Simulation summary

B1 CaTe by PBE -> volume 32.6 Å³/atom [lab value: volume = 31.93 Å³/atom (diffraction)]
hexagonal YSi2 by PET-OMAD-S (machine-learned potential) -> volume 18.6 Å³/atom [lab value: volume = 17.71 Å³/atom (diffraction)]